Crystal & Space group & Case & Functional & Remark & Result & lab value \\
\hline
KAuSe$_{2}$ & P4/mbm, tetragonal & under biaxial strain of -1% in the (100) plane & PET-MAD-S 1.6 (machine-learned potential) & - & min. optical phonon freq. at Γ (imag. as negative) 23.21 1/cm & - \\
4H-SiC & - & under biaxial strain of -0.5% in the (10-10) plane & PBEsol & without LO-TO splitting & top zone-centre optical mode 918 1/cm & unstrained SiC (3-layer polytype, F-43m): highest zone-centre phonon = 795 cm⁻¹ (Raman) \\
La$_{4}$RuZn & Cmmm, orthorhombic & - & HSEsol & - & calculated band-gap energy 0.00 eV & - \\
PbGa$_{2}$MgN$_{4}$ & #121 & - & PET-OMAD-S (machine-learned potential) & - & average volume per atom 13.1 Å³/atom & - \\
CaLaAuCu & F-43m, cubic & - & MACE-MPA-0 (machine-learned potential) & without LO-TO splitting & top zone-centre optical mode 147 1/cm & - \\
GdCo3Pt2 & P6/mmm & - & HISS & - & calculated band-gap energy 0.00 eV & - \\
SrBi$_{2}$HfO$_{6}$ & R3, rhombohedral & at 9 GPa & WC & - & calculated lowest direct bandgap 3.093 eV & - \\
InAl$_{4}$N$_{5}$ & R-3m, rhombohedral & at 8 GPa & r2SCAN & - & relative volume variation -2.921 % & - \\
LuScIn$_{4}$S$_{8}$ & C2/m, monoclinic & under biaxial strain of -3% in the (010) plane & optB88-vdW & - & mean density of states in a window of roughly ±0.4 eV centred on E$_{F}$ 0.393 states/eV per atom & - \\
CdIn$_{2}$SiAs$_{3}$P & Cm, monoclinic & - & r2SCAN+rVV10 & - & average volume per atom 25.2 Å³/atom & - \\
Cu$_{2}$Ga & P-3m1, trigonal & - & PBEsol & - & min. optical phonon freq. at Γ (imag. as negative) 57.22 1/cm & - \\
SrLi$_{2}$GeS$_{2}$Se$_{2}$ & C2, monoclinic & - & r2SCAN & - & static dielectric constant 9.7 & - \\
CdHgSe$_{2}$ & P3m1, trigonal & - & SevenNet-l3i5 (machine-learned potential) & - & ΔH$_{f}$ -0.41 eV atom⁻¹ & - \\
SrPt$_{2}$Cu$_{3}$ & P6/mmm, hexagonal & - & SevenNet-l3i5 (machine-learned potential) & - & ΔH$_{f}$ -0.37 eV atom⁻¹ & - \\
Hg$_{3}$ZnSTe$_{3}$ & R3m, rhombohedral & - & Stillinger-Weber (force field) & - & Voigt–Reuss–Hill shear modulus 16.84 GPa; VRH-averaged elastic modulus E 45.37 GPa; C$_{11}$ 74.34 GPa; C$_{12}$ 38.69 GPa; C$_{13}$ 35.46 GPa; C$_{33}$ 75.82 GPa & - \\
Cd$_{4}$HgS$_{5}$ & I-4m2, tetragonal & - & r2SCAN & - & min. optical phonon freq. at Γ (imag. as negative) 26.15 1/cm; directionally averaged lattice thermal conductivity κ$_{L}$ at room temperature 2.441 W/(m·K); κ$_{L}$ (⊥ c, 300 K) 2.935 W/(m·K); mean phonon thermal conductivity κ$_{ph}$ at room temperature, excluding phonon-isotope scattering 2.496 W/(m·K) & - \\